Q: What does GGA-PBEsol give for Ag4Zr2Se3S3 (Cm)?
A: The volume is 21.7 Å³ per atom.

Task: estimate the SevenNet-0 (machine-learned potential) result for TaNbRu4Ni2 (I4/mmm).
Answer: volume 14.1 Å³ per atom

Task: estimate the PET-OMat-S (machine-learned potential) result for Al$_{3}$CuNi$_{2}$ (Cmmm).
Answer: volume 12.4 Å³ per atom

Task: estimate the SevenNet-l3i5 (machine-learned potential) result for BaCl$_{3}$ISr (R3m).
Answer: volume 36.5 Å³ per atom

Q: What does r²SCAN+D3(BJ) give for Mo$_{3}$Se$_{7}$TaTe (P3m1)?
A: The volume is 21.4 Å³ per atom.

Task: estimate the EAM (force field) result for CuPt4 (Fmmm).
Answer: volume 14.2 Å³ per atom

Task: estimate the r²SCAN result for BaOsRuO6 (P312) (remark: doubtful).
Answer: volume 15.1 Å³ per atom

Q: What does BEEF-vdW give for AgAl5 (P-62m)?
A: The volume is 17.0 Å³ per atom.

Q: What does PET-MAD-S 1.6 (machine-learned potential) give for AlMo$_{6}$Rh (Pm$\bar{3}$)?
A: The volume is 15.1 Å³ per atom.

Task: estimate the SevenNet-0 (machine-learned potential) result for GeO$_{2}$ (C2/m).
Answer: volume 10.3 Å³ per atom
Experiment gives GeO2 (P42/mnm) a volume of 9.21 Å³/atom (diffraction).

Q: What does GGA-PBEsol give for Bi$_{2}$O$_{8}$Sb$_{4}$Te (P$\bar{1}$)?
A: The volume is 19.9 Å³ per atom.

Task: estimate the rVV10 result for ZrMo3Se2Te6 (P3m1).
Answer: volume 26.3 Å³ per atom

Q: What does AM05 give for AgF$_{6}$RbTi (P312)?
A: The volume is 19.3 Å³ per atom.

Task: estimate the SevenNet-0+D3(BJ) (machine-learned potential) result for Cd$_{2}$MgO$_{5}$Zn$_{2}$ (R3m).
Answer: volume 13.8 Å³ per atom

Q: What does r²SCAN give for AlInNa$_{2}$S$_{4}$ (I$\bar{4}$)?
A: The volume is 24.4 Å³ per atom.

Task: estimate the GGA-PBEsol result for As$_{3}$Ga$_{2}$In$_{2}$Sb (P3m1) (at a pressure of 2 GPa).
Answer: volume 26.0 Å³ per atom

Q: What does r²SCAN+rVV10 give for NiSi$_{2}$Sr (C2/m)?
A: The volume is 18.7 Å³ per atom.

Q: What does GGA-PBEsol give for As$_{3}$CdMgSbSi$_{2}$ (P1)?
A: The volume is 24.9 Å³ per atom.

Task: estimate the MACE-MPA-0 (machine-learned potential) result for SeSiY$_{2}$ (I4$_{1}$/amd).
Answer: volume 24.8 Å³ per atom

Q: What does BEEF-vdW give for AgCuZn2 (I-4m2)?
A: The volume is 15.2 Å³ per atom.

Q: What does MACE-MPA-0 (machine-learned potential) give for La$_{2}$NaO$_{2}$S$_{4}$Ta (P1) (remark: doubtful)?
A: The volume is 21.6 Å³ per atom.

Task: estimate the BEEF-vdW result for CaGeIn$_{2}$Si (C2/m).
Answer: volume 25.8 Å³ per atom

Task: estimate the AM05 result for FI$_{3}$K$_{2}$V (Immm).
Answer: volume 31.7 Å³ per atom

Q: What does MACE-MPA-0 (machine-learned potential) give for GeHfNi$_{2}$ (P6$_{3}$/mmc)?
A: The volume is 14.3 Å³ per atom.

Task: estimate the PET-OMat-S (machine-learned potential) result for hexagonal Pd2Ge (P-62m) (-1% biaxial strain in the (0001) plane).
Answer: volume 15.4 Å³ per atom

Q: What does GGA-PBEsol give for HfTaAl2 (P4/mmm)?
A: The volume is 17.2 Å³ per atom.

Task: estimate the Stillinger-Weber (force field) result for Cd4ZnSeTe4 (I-4m2) (-0.75% biaxial strain in the (001) plane).
Answer: volume 31.3 Å³ per atom

Task: estimate the optB86b-vdW result for Au$_{2}$CaGaGe (I4mm).
Answer: volume 20.6 Å³ per atom

Task: estimate the PET-OMat-S (machine-learned potential) result for Al$_{2}$GeSiTa$_{8}$ (P422).
Answer: volume 16.9 Å³ per atom

Q: What does GGA-PBEsol give for SrLaPTe (R3m)?
A: The volume is 31.0 Å³ per atom.

Q: What does LDA give for zinc-blende GaSb (F-43m) (at 2 GPa)?
A: The volume is 26.7 Å³ per atom.

Q: What does PET-OMAD-S (machine-learned potential) give for otavite (CdCO3) (R-3c)?
A: The volume is 11.4 Å³ per atom.
Experimentally, it has a volume of 11.39 Å³/atom (diffraction).